Computed values

Within PBEsol, face-centered cubic Ni is found to have a volume per atom of 10.4 Å^3/atom. When it is measured, the volume is 10.94 Å³/atom (293 K, diffraction). layered hexagonal ScN was studied in r2SCAN+rVV10, where its volume per atom equals 13.4 Å^3/atom. Experimentally, ScN (Fm-3m) has a volume of 11.39 Å³/atom (diffraction). tetragonal SrCaTi₂O₆ (P4/mmm) (at 8 GPa) was studied in PBEsol, where its volume per atom equals 11.2 Å^3/atom. Within r2SCAN, monoclinic NaLiAg₂In₄S₈ (C2) is found to have a volume per atom of 24.7 Å^3/atom. Within PBEsol, CaLaSn6 (P4/mmm) (+2% biaxial strain in the (110) plane) is found to have a volume per atom of 26.8 Å^3/atom. orthorhombic LiMnPO₄ (Pnma) was studied in PBEsol (remark: not the ground state), where its volume per atom equals 10.6 Å^3/atom. As measured, it has a volume of 10.81 Å³/atom (diffraction). trigonal Hg₅Zn₃S₇Se (P3m1) (-1% biaxial strain in the (11-20) plane) was studied in PET-MAD-S 1.6 (machine-learned potential), where its volume per atom equals 23.7 Å^3/atom. Within SevenNet-l3i5 (machine-learned potential), tetragonal WMoCuAl₅ (P4/mmm) (+1.5% biaxial strain in the (110) plane) is found to have a volume per atom of 15.1 Å^3/atom.